Experimentally, MgO (Fm-3m) has a volume of 9.34 Å³/atom (296 K, diffraction).
Q: What does DFT (PBE) give for MgO [P42/mnm]?
A: The volume is 12.8 A^3/atom.

Task: estimate the MACE-MPA-0 (machine-learned potential) result for Ge2SiN4 [Pm].
Answer: volume 11.9 A^3/atom

Task: estimate the DFT (PBE) result for InGa2PSb2 [P3m1].
Answer: volume 28.9 A^3/atom

Task: estimate the DFT (PBE) result for NbMo [Cmmm].
Answer: volume 16.8 A^3/atom

Task: estimate the SevenNet-l3i5 (machine-learned potential) result for Al2CO (aluminum monoxycarbide) [R3m].
Answer: volume 11.7 A^3/atom

Task: estimate the PBE+D3(BJ) result for NaAgLi2S2 [P-4m2].
Answer: volume 17.8 A^3/atom

Task: estimate the DFT (PBEsol) result for Mg2Zn2SeTe3 [Pm].
Answer: volume 29.0 A^3/atom

Experiment gives GeO2 (P42/mnm) a volume of 9.23 Å³/atom (diffraction).
Q: What does DFT (PBEsol) give for alpha-cristobalite germania [P4_12_12]?
A: The volume is 14.9 A^3/atom.

Task: estimate the DFT (PBE) result for SbGe2 [P2].
Answer: volume 22.8 A^3/atom

When InGaO3 (P63/mmc) is measured, the volume is 11.42 Å³/atom (diffraction).
Task: estimate the DFT (PBE) result for InGaO3 [R32].
Answer: volume 11.6 A^3/atom

Q: What does DFT-LDA give for MgZnSe2 [P3m1]?
A: The volume is 23.4 A^3/atom.

Task: estimate the rigid-ion Morse (force field) result for ordered Sn0.5Si0.5O2 [Pmn2_1].
Answer: volume 10.1 A^3/atom

Q: What does DFT (PBE) give for Cs2PtCl3I3 [R3m]?
A: The volume is 40.1 A^3/atom.

Task: estimate the PET-OMat-S (machine-learned potential) result for Cs2CaZnBr6 [Fm-3m].
Answer: volume 34.5 A^3/atom

Q: What does DFT-LDA give for CdAs2 (cadmium diarsenide) [I4_122]?
A: The volume is 23.9 A^3/atom.

Task: estimate the DFT (PBEsol) result for Zr3SiO8 [P-43m].
Answer: volume 10.5 A^3/atom